DFT results

* VBr3 in R-3: r2SCAN+rVV10 energy barrier for interlayer sliding 1.13 meV/Å², sliding energy barrier (higher value if there are two interlayer gaps) 1.13 meV/Å²
* Bi₂Te₂S in Pnma: HSE06 calculated lowest direct bandgap 0.95 eV, calculated electronic band gap Eg with SOC included 0.25 eV; vs expt.: Bi2Te2S (R-3m): band gap 0.22 eV (polycrystal, from the Seebeck coefficient against temperature)
* HfZnGe2 in P4/nmm: r²SCAN density 9.56 g/cm3, energy relative to competing phases 6 meV atom⁻¹, crystal binding energy relative to isolated atoms 4.25 eV/atom, DOS at EF 0.15 per eV per atom
* β-NaCaAlF₆: HSE06 calculated lowest direct bandgap 9.60 eV
* Li2AuGe in F-43m: r2SCAN+rVV10 bulk modulus 75 GPa
* NaPt4S8 in R-3m: r²SCAN calculated energy gap 0.00 eV
* CuAuInGaSe₄ in I-4: HSE06+D3 calculated lowest direct bandgap 0.69 eV, calculated electronic band gap Eg with SOC included 0.64 eV, density 6.68 g/cm3, energy relative to competing phases 42 meV atom⁻¹
* Ba₂MnO₄ in Pnma: r²SCAN enthalpy of formation -2.61 eV/atom